How well do first-principles methods describe Nb2AuC (P63/mmc)?

### Lattice constant c
| source | value | notes |
|---|---|---|
| r2SCAN | 13.83 Å | calculated |
| lab | 14.062 Å | powder, X-ray diffraction |

### Lattice constant a
| source | value | notes |
|---|---|---|
| r2SCAN | 3.162 Å | calculated |
| lab | 3.175 Å | powder, X-ray diffraction |